Benchmark for Ti(HPO4)2·H2O (P21/c)

### Volume
| source | value | notes |
|---|---|---|
| r2SCAN+rVV10 | 9.83 Å³/atom | calculated |
| lab | 10.18 Å³/atom | diffraction |

### Density
| source | value | notes |
|---|---|---|
| r2SCAN+rVV10 | 2.72 g/cm³ | calculated |
| lab | 2.61 g/cm³ | α |